At the rigid-ion Morse (force field) level, Ruddlesden-Popper Ba2ZrO4 (space group I4/mmm) shows a V/N of 17.0 Å^3/atom. Measurements on it find a volume of 17.16 Å³/atom (diffraction).
According to PBE, rhombohedral ordered Sn0.2Si0.8C (space group R3m, rhombohedral) (under biaxial strain of -1% in the (0001) plane) has an out-of-plane strain normal to (0001) of 0.234 %.
At the PBE+D3(BJ) level, tetragonal Pb9TiO11 (space group P4, tetragonal) (under biaxial strain of -0.75% in the (001) plane) shows a V/N of 18.5 Å^3/atom.
According to HSE03, trigonal SbTe (space group P-3m1, trigonal) (remark: doubtful: the step to a band edge, which was taken from another method's bands, may not hold here) has a theoretical band-gap energy of 0.00 eV.
At the HSE06 level, orthorhombic In3PAsSb (space group Imm2, orthorhombic) shows a theoretical band-gap energy of 0.50 eV.
At the Buckingham (force field) level, rutile titanium dioxide (under biaxial strain of +2.4% in the (100) plane) shows an E_strain of 10.79 meV/atom and a mean in-plane stress σ_∥ (positive = tensile) of 6.965 GPa.
At the PBEsol level, Cu3Au-type MnNi3 shows a lattice constant a of 3.505 angstrom, a density of 8.912 g/cm³, a mean distance to the closest neighbouring atom of 2.478 angstrom, a shortest Ni–X distance (X in the first shell) of 2.478 angstrom and a d_max from Ni to its first coordination shell of 2.478 angstrom. As measured, MnNi3 (Pm-3m) has a = 3.59 Å (295 K).
At the PBE+D3(BJ) level, orthorhombic Ru3Ni2Ge2Si3 (space group Cmmm, orthorhombic) shows a DOS near E_F (about ±0.2 eV) of 0.318 states/eV per atom.
According to PBE+U, orthorhombic HCrO2 (space group Cmcm, orthorhombic) has a theoretical band-gap energy of 1.99 eV. Experimentally, HCrO2 (phase not stated) has an optical gap of 3.0 eV (n-type inner layer of passive film on Cr, pH 8.5 buffer, photocurrent spectroscopy).
At the HSE06 level, monoclinic ordered GeS0.5Te0.5 (space group Pm, monoclinic) (under biaxial strain of +1.6% in the (001) plane) shows a theoretical smallest valence-to-conduction band gap at the same k-point of 0.570 eV.
According to PBEsol, Li2CuCl3 (space group P-3m1) has a V/N of 16.2 Å^3/atom.
According to vdW-DF-cx, hexagonal Ta2Al3C4 (space group P63/mmc, hexagonal) has a DOS near E_F (about ±0.4 eV) of 0.135 states/eV per atom.
At the r2SCAN level, monoclinic In3GaP2As2 (space group Cm, monoclinic) (+0.5% uniaxial deformation along [010]) shows a d_max from In to its first coordination shell of 2.644 angstrom and a mean lateral strain ε_lat of -0.131 %.
At the PBEsol level, monoclinic Mg10GeBi (space group C2, monoclinic) (at 4.5 GPa) shows a V/N of 20.6 Å^3/atom.
At the LDA level, tetragonal Mo5Ge3 (space group I4/mcm, tetragonal) shows a DOS near E_F (about ±0.4 eV) of 0.640 states/eV per atom.
At the PBE level, trigonal Cd4Zn2S5Te (space group P3m1, trigonal) shows a V/N of 25.6 Å^3/atom.
At the PBEsol level, cubic TiCo (space group Pm-3m, cubic) shows a V/N of 12.7 Å^3/atom.
At the CHGNet 0.3.0+D3(BJ) (machine-learned potential) level, cubic lanthanum aluminate (space group Pm-3m, cubic) (+3% uniaxial deformation along [110]) shows an E_strain of 7.968 meV/atom and a uniaxial stress σ (positive in tension) of 7.728 GPa.
According to PBE+U, orthorhombic NiFe2Cr2O8 (space group Cmce, orthorhombic) has a largest on-site spin moment of 4.260 Bohr magnetons.
At the PBE+D3(BJ) level, orthorhombic Li2PbO2 (space group P212121, orthorhombic) shows a theoretical smallest valence-to-conduction band gap at the same k-point of 1.877 eV.
At the r2SCAN level, hexagonal KGaSiO4 (space group P63, hexagonal) shows a V/N of 14.9 Å^3/atom.
According to AM05, monoclinic AuSn2Sb2 (space group C2/c, monoclinic) (remark: doubtful: it includes the strain energy of another functional's geometry) has a ΔE_f of -0.05 eV/atom.
According to PBEsol, rhombohedral TaNbMoP3 (space group R3, rhombohedral) (under biaxial strain of +1.6% in the (10-10) plane) has a c of 9.952 angstrom, a density of 8.355 g/cm³, a mean distance to the closest neighbouring atom of 2.502 angstrom, a shortest Ta–X distance (X in the first shell) of 2.507 angstrom, a d_max from Ta to its first coordination shell of 2.526 angstrom and an out-of-plane strain normal to (10-10) of -1.327 %.
At the PBE+D3(BJ) level, trigonal Sn3S4Se2 (space group P3m1, trigonal) (under biaxial strain of +1.2% in the (0001) plane) shows a V/N of 23.7 Å^3/atom.